DFT results

Ba2SrZr3O9 [P-3m1] | RPBE | cell volume per atom 15.3 Å3/atom
Al8C3Sn3 [C2/m, no. 12] | DFT (PBEsol) | cell volume per atom 17.3 Å3/atom
ordered InP0.5As0.5 [P-4m2, no. 115] | DFT (PBEsol) | cell volume per atom 26.6 Å3/atom
manganese(II) metavanadate [C2/m, no. 12], P = 12 GPa | DFT (PBE) | cell volume per atom 10.3 Å3/atom
MgSnC2N4 [C2/m, no. 12] | PET-OMAD-S (machine-learned potential) | cell volume per atom 13.2 Å3/atom
brucite-type H2CoO2, (0001)-plane biaxial strain: -1.6% | r²SCAN+rVV10 | cell volume per atom 7.5 Å3/atom
SnHgS2 [P4mm] | rev-vdW-DF2 | cell volume per atom 24.9 Å3/atom
InScSi2O7 [C2] | MACE-MPA-0 (machine-learned potential) | cell volume per atom 12.2 Å3/atom
ScInO3 [R32, no. 155] | SevenNet-0 (machine-learned potential) | cell volume per atom 12.7 Å3/atom
HfW2MoN4 [P-3m1, no. 164], (10-10)-plane biaxial strain: +1.5% | MACE-MPA-0 (machine-learned potential) | cell volume per atom 10.7 Å3/atom
Cu2AuSn [F-43m, no. 216] | DFT (PBEsol) | cell volume per atom 15.7 Å3/atom
tantalum(V) oxide [Cmmm, no. 65], +3% uniaxial strain parallel to [100] | PET-OMat-S (machine-learned potential) | cell volume per atom 14.3 Å3/atom [experiment: unstrained Ta2O5 (Pmmm): volume = 12.73 Å³/atom (diffraction)]
CsCl-type silver(I) chloride | DFT (PBEsol) | cell volume per atom 18.5 Å3/atom [experiment: AgCl (Fm-3m): volume = 21.33 Å³/atom (diffraction)]
ordered In0.8Al0.2N [R-3m, no. 166] | MACE-MPA-0 (machine-learned potential) | cell volume per atom 12.1 Å3/atom
CuCr2O4 [Fd-3m] | MACE-MPA-0 (machine-learned potential) | cell volume per atom 10.6 Å3/atom [experiment: CuCr2O4 (I41/amd): volume = 10.13 Å³/atom (295 K, diffraction)]
Ru4Pt2NiAl7 [P4mm, no. 99], +2.4% uniaxial strain parallel to [110] | MACE-MPA-0 (machine-learned potential) | cell volume per atom 13.8 Å3/atom
Sr2Fe2OS2F2 [I4/mmm, no. 139], FM state | DFT (PBE) | cell volume per atom 16.5 Å3/atom [experiment: Sr2Fe2OS2F2 (I4/mmm): volume = 16.32 Å³/atom (293 K, diffraction)]
Cu2CoSn [Fm-3m] | DFT-LDA (remark: not the ground state) | cell volume per atom 13.0 Å3/atom
ordered Ga0.5Al0.5Bi [P-4m2, no. 115] | DFT (PBE) | cell volume per atom 33.4 Å3/atom
InGa2P3 [R3, no. 146] | GFN1-xTB (tight binding) | cell volume per atom 23.4 Å3/atom
ScInGa2O6 [R3, no. 146], R3 ordering, 38% unlike pairs | DFT (PBEsol) | cell volume per atom 10.9 Å3/atom
Al4SbAs3 [P-43m] | GFN1-xTB (tight binding) | cell volume per atom 22.6 Å3/atom
tetrairon mononitride [Pm-3m, no. 221], +1% uniaxial strain parallel to [001] | DFT (PBEsol) (remark: doubtful) | cell volume per atom 10.2 Å3/atom [experiment: unstrained Fe4N (P-43m): volume = 10.89 Å³/atom (diffraction)]
Hf3SSe5 [R3, no. 146], (0001)-plane biaxial strain: -1% | optB88-vdW | cell volume per atom 24.8 Å3/atom